Computed values

compound; symmetry; case; method; remark; volume [Å^3/atom]; experiment
ZrSi3C2Ge2; R3m, No. 160; at 12 gigapascals; PET-OMat-S (machine-learned potential); -; 14.0; -
Y2ZrO5; C2/c, No. 15; (001) in-plane biaxial strain of +0.75%; MACE-MPA-0+D3(BJ) (machine-learned potential); -; 14.6; -
ZrNbN2; P4/mmm, No. 123; -; PET-MAD-S 1.6 (machine-learned potential); -; 11.5; -
hcp lanthanum metal; P63/mmc, No. 194; uniaxial strain ε = +1.2% along [11-20]; BLYP; -; 40.8; unstrained La (Fm-3m): volume 37.13 Å³/atom (diffraction)
AuSn8Sb; C222, No. 21; (001) in-plane biaxial strain of +1.5%; PET-OMAD-S (machine-learned potential); -; 26.8; -
ordered Sc0.5Ga0.5N; R-3m, No. 166; uniaxial strain ε = -3% along [11-20]; DFT (PBEsol); -; 10.2; -
lithium hexafluoromanganate(IV); P-3m1, No. 164; -; PBE+U; -; 10.8; volume 10.44 Å³/atom (diffraction)
InAgTi2O6; I-42m, No. 121; -; DFT (PBE); -; 11.4; -
CdMnO2; P3m1, No. 156; -; DFT (PBEsol); -; 14.6; -
BaAg2As2; I4/mmm, No. 139; -; DFT (PBE); -; 24.1; volume 23.02 Å³/atom (295 K, diffraction)
Lu5Ni2Sb; I4/mcm; -; DFT (PBE); -; 22.8; -
SnIn2Se4; I-4m2, No. 119; -; DFT (r2SCAN); -; 26.4; -
Ta3WO8; P2/m, No. 10; -; DFT (PBEsol); -; 11.5; -
RbGaCuN2; P-4m2, No. 115; -; DFT (LDA); -; 16.6; -
ZrWO5; I4mm, No. 107; -; DFT (PBE); -; 19.9; -
NiCu4; R-3m; +2.4% uniaxial strain along [0001]; DFT (PBEsol); -; 11.2; -
ordered AlAs0.5Sb0.5; R3m, No. 160; -; DFT (PBE); -; 26.9; -
Sc2CrN2O2; P-6m2; -; MACE-MPA-0 (machine-learned potential); -; 11.9; -
Fe3CoPt4; C2/m, No. 12; uniaxial strain ε = +1% along [001]; DFT (PBE); -; 14.0; -
Cu3AsSe2S2; Cmm2, No. 35; -; PET-MAD-S 1.6 (machine-learned potential); -; 19.7; -
BiCoO2S; Pmm2, No. 25; -; rev-vdW-DF2; -; 14.9; -
t-zirconium oxide; -; uniaxial strain ε = +0.75% along [110]; rigid-ion Morse (force field); doubtful; 11.1; unstrained ZrO2 (P42/nmc): volume 11.13 Å³/atom (diffraction)
Ti4Ni3P8; P-4m2, No. 115; (001) in-plane biaxial strain of -1.6%; PET-OMat-S (machine-learned potential); -; 13.3; -
InAlB2N4; Pm, No. 6; -; DFT (PBE); -; 10.5; -
HfTi6C7; R-3m, No. 166; -; DFT (PBE); -; 10.5; -
In2HfZrSi2; P-3m1, No. 164; -; DFT (PBE); -; 19.5; -
Al2PSb; R3m; -; DFT (PBEsol); -; 24.5; -
Ni8Ge3Si; Imm2; -; DFT (r2SCAN); -; 11.3; -
CoCu; Imma; -; MEAM (force field); -; 11.6; -
ordered GaAs0.5Sb0.5; P3m1, No. 156; -; PBEsol+D3; -; 25.7; -
HfSiC2; P63mc, No. 186; -; DFT (r2SCAN); -; 13.2; -
RuIr3O8; R-3, No. 148; (0001) in-plane biaxial strain of -2.4%; AM05; -; 9.3; -